DFT results

## ordered Sc₀.₅Al₀.₅N [P4/mmm]
GW (G₀W₀@PBEsol) results
calculated lowest direct bandgap: 1.845 eV

## PdPtCo₂O₄ [C2/m]
PET-OMAD-S (machine-learned potential) results
cell volume per atom: 10 A^3/atom

## anti-La2O3-type Mg₃Sb₂, +0.8% uniaxial strain parallel to [0001]
LDA results
remark: doubtful: the k-points may have missed a band edge, or a crossing of bands
calculated band gap: 0.2 eV
lab value: unstrained Mg3Sb2 (P-3m1): band gap = 0.8 eV

## A15 Mo₃Pt, +2% (111) biaxial strain
PBE results
cell volume per atom: 16 A^3/atom
lab value: unstrained Mo3Pt (Pm-3n): volume = 15.50 Å³/atom (diffraction)

## ordered Sn₀.₂₅Si₀.₇₅ [P-4m2], -3% (001) biaxial strain
PET-OMat-S (machine-learned potential) results
cell volume per atom: 23 A^3/atom

## YScGaN₃ [I4mm]
PBE results
remark: doubtful
CBM effective mass: 0.27 m_e

## Au₂PdIn₃Sn₆ [Cm], +1.5% biaxial strain parallel to (100), zero out-of-plane strain
PBEsol results
average nearest-neighbor distance ⟨dNN⟩: 2.821 angstrom
shortest Au–X distance (X in the first shell): 2.826 angstrom
longest Au bond length in the first coordination shell: 2.992 angstrom

## VSnS₂Se₂, 2D sheet
PBE results
vacuum work function: 5.7 eV

## Hf5S6Se4 [Cm], -2% biaxial strain in the (001) plane
PBE+D3(BJ) results
longest Hf bond length in the first coordination shell: 2.657 angstrom
lattice strain Δd/d0 of the (001) planes: 0.744 %

## WMo3SeTe7 [P3m1], -1.5% uniaxial strain along [11-20]
rev-vdW-DF2 results
elastic strain energy: 2.332 meV per atom
σ (uniaxial, tension positive): -2.003 GPa

## Cr3Si-type Nb₃Rh, +1.6% (001) biaxial strain
PBEsol results
crystallographic density Dx: 9.312 g/cc
average nearest-neighbor distance ⟨dNN⟩: 2.639 angstrom
shortest Nb–X distance (X in the first shell): 2.530 angstrom
longest Nb bond length in the first coordination shell: 3.164 angstrom
lattice strain Δd/d0 of the (001) planes: -0.901 %

## PbHgSeTe [R3m]
PBE results
cell volume per atom: 30 A^3/atom

## Ti2IrPtSi4 [Pm]
PET-MAD-S 1.6 (machine-learned potential) results
ΔEf: -0.5 eV/atom

## manganese monosulfide [Cmc2₁], shear strain of +1.5% between the [100] and [010] directions
PBEsol results
total magnetic moment per atom: 0.0 Bohr magnetons per atom

## 2H-aluminium nitride
GW (G₀W₀@PBE) results
calculated band gap: 5.7 eV
lab value: band gap = 6.2 eV (2H, 300 K)

## Ga5As2Sb3 [R3m]
PET-OMat-S (machine-learned potential) results
cell volume per atom: 28 A^3/atom

## ordered In₀.₅Ga₀.₅Sb [Cm], Cm chemical order, 54% hetero-pairs
rSCAN results
remark: doubtful: it includes the strain energy of another functional's geometry
energy per atom referenced to the Cm-ordered phase with 58% unlike pairs: 6.238 meV per atom

## Nb₃WSi₈ [Immm]
PBE results
cell volume per atom: 15 A^3/atom

## CoAuIn₂ [Cmmm], +3% biaxial strain parallel to (100), zero out-of-plane strain
PBE results
elastic strain energy: 17.42 meV per atom
average in-plane stress (tensile positive): 4.411 GPa

## Ba₃ZrSn₂O₉ [P-3m1]
PBE results
unit cell dimension a: 5.927 angstrom
c-axis lattice parameter: 7.261 angstrom
crystallographic density Dx: 6.651 g/cc
average nearest-neighbor distance ⟨dNN⟩: 2.262 angstrom

## LuScAl₂O₆ [Imm2]
HSE06 results
calculated lowest direct bandgap: 5.635 eV

## Sr₃TiCr₂O₉ [P-3m1]
PBE+U results
largest on-site spin moment: 2.840 μ_B

## Sr₂GaMnO₅F [Pmmm], shear strain of +4.5% between the [100] and [001] directions
PET-OMat-S (machine-learned potential) results
remark: not the ground state
elastic strain energy: 7.484 meV per atom
σ_shear: 4.407 GPa

## Ru2Hg2O7 [Fd-3m]
PBE results
unit cell dimension a: 10.29 angstrom
crystallographic density Dx: 8.713 g/cc
average nearest-neighbor distance ⟨dNN⟩: 2.018 angstrom
lab value: a = 10.199 Å (cubic pyrochlore, 300 K, powder XRD)

## ZrMnSn₂ [Pmm2], magnetic ordering: ferromagnetic
PBE results
remark: doubtful: it includes the strain energy of another functional's geometry
ΔEf: -0.1 eV/atom

## 1T-hafnium(IV) selenide [P-3m1], shear strain of +4.5% between the [11-20] and [0001] directions
WC results
remark: doubtful: the gap is so narrow that the bands may be crossed or inverted
calculated band gap: 0.1 eV
lab value: unstrained HfSe2 (CdI2 type, P-3m1): band gap = 1.13 eV (indirect, optical absorption)

## ZrGe₂SiO₈ [Cmmm], +1.6% (001) biaxial strain
PBEsol results
static relative permittivity: 74

## HfTi2NbSi8 [Amm2]
PBEsol results
longest Hf bond length in the first coordination shell: 2.887 angstrom

## Ba₂ZrPbO₆ [P4/mmm], -1% uniaxial strain parallel to [001]
SevenNet-0 (machine-learned potential) results
cell volume per atom: 16 A^3/atom

## ordered Hf₀.₇₅Ti₀.₂₅N [P2₁/m], +2.4% (100) biaxial strain
PBEsol results
longest Ti bond length in the first coordination shell: 2.322 angstrom
lattice strain Δd/d0 of the (100) planes: -1.554 %

## HfTiGe2 [Amm2], +1% biaxial strain in the (001) plane
PET-OMAD-S (machine-learned potential) results
elastic strain energy: 2.484 meV per atom
average in-plane stress (tensile positive): 2.361 GPa

## ZrMoN₂ [R-3m]
MACE-MPA-0 (machine-learned potential) results
lowest optical phonon frequency at Γ (imaginary shown as negative): -128.4 cm⁻¹